PW91 run on PbO, sheet finished: valence band maximum below the vacuum level = 4.35 eV
DFT-PBE run on VTaO5 [No. 11], -1% biaxial strain in the (100) plane finished: cell length a = 4.008 Å, lattice parameter b = 3.708 Å, c = 12.37 Å, density = 5.635 g/cm³, average nearest-neighbour interatomic distance = 1.790 Å, min. V–1NN distance = 1.601 Å
DFT-PBE run on InAuBaAs2 [No. 156], +3% uniaxial strain along [0001] finished: calculated energy gap = 0.00 eV
PET-MAD-S 1.6 (machine-learned potential) run on TiHfN2 [No. 5], +1.2% biaxial strain in the (001) plane finished: cell volume per atom = 10.8 Å³ per atom
r2SCAN+D3(BJ) run on Mo4S7Se [Cm] finished: cell volume per atom = 18.2 Å³ per atom
PBE+U run on Mn2CrCu6F18 [No. 164] finished: cell volume per atom = 12.6 Å³ per atom
DFT-PBE run on AlNiSc [No. 38] finished: largest atomic spin magnetic moment = 0.000 Bohr magnetons
r2SCANh run on CaSrTi2O6 [Pmm2] finished: calculated Eg^dir = 3.662 eV
PBEsol+D3(BJ) run on InGa3O6 [R3], -2.4% biaxial strain in the (0001) plane, other dimensions held finished: calculated Eg^dir = 2.608 eV [measured: In0.5Ga1.5O3 (alloy, monoclinic beta-Ga2O3 type (dominant), C2/m): band gap 4.55 eV (film)]
SevenNet-l3i5+D3(BJ) (machine-learned potential) run on LuSi2NbO8 [I-4m2], -3% biaxial strain in the (001) plane finished: E_strain = 26.43 meV atom⁻¹, average in-plane normal stress (+ tensile, − compressive) = -13.51 GPa
DFT-PBEsol run on Sn3Pb2BaO9 [No. 123], +1.5% uniaxial strain along [110] finished: cell length a = 4.115 Å, c = 12.23 Å, density = 8.438 g/cm³, average nearest-neighbour interatomic distance = 2.212 Å, min. O–1NN distance = 2.025 Å, longest O–neighbour distance in the first coordination sphere = 2.062 Å
MACE-MPA-0+D3(BJ) (machine-learned potential) run on Al5InP6 [No. 157] finished: bulk elastic modulus = 93 GPa